DFT results

chernovite (yttrium arsenate) by PET-OMAD-S (machine-learned potential) -> modulus of rigidity (Hill average) 56.66 GPa, Hill Young's modulus EH 148.8 GPa, elastic tensor component C11 232.2 GPa, elastic tensor component C12 44.14 GPa, elastic tensor component C13 90.84 GPa, elastic tensor component C33 307.7 GPa
tetragonal RhPt2Zn4 in I4/mmm, No. 139 by PET-OMat-S (machine-learned potential) (remark: doubtful: it relaxed to a cell whose proportions differ from the given one's by over 8%) -> modulus of rigidity (Hill average) 54.11 GPa, Hill Young's modulus EH 143.7 GPa, elastic tensor component C11 185.5 GPa, elastic tensor component C12 110.5 GPa, elastic tensor component C13 122.0 GPa, elastic tensor component C33 171.2 GPa
tetragonal ScTiPtGa in P4mm, No. 99 by MACE-MPA-0 (machine-learned potential) -> modulus of rigidity (Hill average) 40.35 GPa, Hill Young's modulus EH 107.8 GPa, elastic tensor component C11 141.0 GPa, elastic tensor component C12 70.10 GPa, elastic tensor component C13 107.8 GPa, elastic tensor component C33 165.8 GPa
orthorhombic TaPdSi in Pnma, No. 62 by PET-OMAD-S (machine-learned potential) -> modulus of rigidity (Hill average) 77.07 GPa, Hill Young's modulus EH 205.3 GPa, Poisson's ratio (Hill) 0.332, polycrystalline longitudinal sound velocity 5.075 km s⁻¹, transverse sound velocity vt of the polycrystalline aggregate 2.547 km s⁻¹, Debye temperature from elastic wave velocities 347.2 K
SrSc2O4 in P21/m by r²SCAN -> modulus of rigidity (Hill average) 60.82 GPa, Hill Young's modulus EH 157.3 GPa, Poisson's ratio (Hill) 0.293, polycrystalline longitudinal sound velocity 7.078 km s⁻¹, transverse sound velocity vt of the polycrystalline aggregate 3.830 km s⁻¹
Ce3GaN in Pm-3m by MACE-MPA-0 (machine-learned potential) -> modulus of rigidity (Hill average) 31.94 GPa, Hill Young's modulus EH 83.18 GPa, elastic tensor component C11 128.5 GPa, elastic tensor component C12 40.76 GPa, elastic tensor component C44 25.78 GPa, Poisson's ratio (Hill) 0.302
Au3ZnAl2 in P4/mmm by MACE-MPA-0 (machine-learned potential) -> modulus of rigidity (Hill average) 18.48 GPa, Hill Young's modulus EH 52.65 GPa, elastic tensor component C11 130.5 GPa, elastic tensor component C12 111.3 GPa, elastic tensor component C13 107.8 GPa, elastic tensor component C33 133.2 GPa
tetragonal Sr4SbBiO in I4mm, No. 107 by PET-MAD-S 1.6 (machine-learned potential) -> modulus of rigidity (Hill average) 27.34 GPa, Hill Young's modulus EH 65.69 GPa, elastic tensor component C11 84.13 GPa, elastic tensor component C12 19.15 GPa, elastic tensor component C13 18.21 GPa, elastic tensor component C33 56.37 GPa
rhombohedral RbInO2 in R-3m, No. 166 by SevenNet-0 (machine-learned potential) -> modulus of rigidity (Hill average) 38.73 GPa, Hill Young's modulus EH 100.4 GPa, elastic tensor component C11 153.3 GPa, elastic tensor component C12 69.01 GPa, elastic tensor component C13 38.26 GPa, elastic tensor component C33 144.6 GPa
cubic Na8Se3O in Pm-3m, No. 221 by GGA-PBEsol -> modulus of rigidity (Hill average) 13.48 GPa, Hill Young's modulus EH 34.83 GPa, frequency of the highest optical mode at Γ in the computed cell 256.0 1/cm, Poisson's ratio (Hill) 0.292, polycrystalline longitudinal sound velocity 4.159 km s⁻¹, transverse sound velocity vt of the polycrystalline aggregate 2.253 km s⁻¹
zinc-blende gallium nitride in F-43m, No. 216 by r²SCAN -> modulus of rigidity (Hill average) 111.8 GPa, Hill Young's modulus EH 281.5 GPa, energy relative to wurtzite 6.63 meV/atom, Poisson's ratio (Hill) 0.259, Vickers hardness (empirical model) 16.88 GPa; vs measured: Knoop hardness = 1830 kgf/mm² (zincblende); GaN (F-43m): Young's modulus = 293 GPa (film, Berkovich nanoindentation); GaN (P63mc): Poisson's ratio = 0.183 (298 K); GaN (wurtzite, P63mc): shear modulus = 121 GPa (single crystal, indentation)
rhombohedral MgHfO3 (magnesium hafnate) in R32, No. 155 by PET-OMAD-S (machine-learned potential) -> modulus of rigidity (Hill average) 93.32 GPa, Hill Young's modulus EH 234.7 GPa, elastic tensor component C11 281.0 GPa, elastic tensor component C12 125.3 GPa, elastic tensor component C13 68.73 GPa, elastic tensor component C33 366.5 GPa